EuAg5 (F-43m) by DFT-HSE06 => V/N 21 A^3/atom; vs experiment: EuAg5 (P6/mmm): volume = 21.17 Å³/atom (diffraction)
AlHNaP (P6_3mc, hexagonal), at 5 GPa by MACE-MPA-0 (machine-learned potential) => V/N 15 A^3/atom
TaNi6Al intermetallic (P4/mmm, tetragonal) by r2SCAN+rVV10 => V/N 11 A^3/atom
Cd4SSeTe2 (P-42m, tetragonal) by Stillinger-Weber (force field) => V/N 30 A^3/atom
strontium hafnium oxide Sr2HfO4 (Pbam, orthorhombic) by MACE-MPA-0 (machine-learned potential) => V/N 15 A^3/atom
chromium titanium tantalum carbide CrTiTaC3 (Imm2, orthorhombic) by DFT-PBEsol (remark: doubtful: it relaxed to a cell whose proportions differ from the given one's by over 8%) => V/N 10 A^3/atom
lithium titanium nitride Li2TiN2 (P-3m1, trigonal) by DFT-r2SCAN => V/N 9 A^3/atom
sodium thallium selenide NaTlSe2 (R-3m, rhombohedral) by BEEF-vdW => V/N 27 A^3/atom
silver zinc lead sulfide Ag2ZnPbS4 (I-4, tetragonal) by r2SCAN+SOC => V/N 24 A^3/atom
TaIr4Al5 intermetallic (P4/mmm, tetragonal) by HSEsol => V/N 14 A^3/atom
NiAuSn4 (P4/mmm) by SevenNet-l3i5 (machine-learned potential) => V/N 24 A^3/atom
CCa2Fe2Ge2 (C2/m, monoclinic) by PET-OMat-S (machine-learned potential) => V/N 17 A^3/atom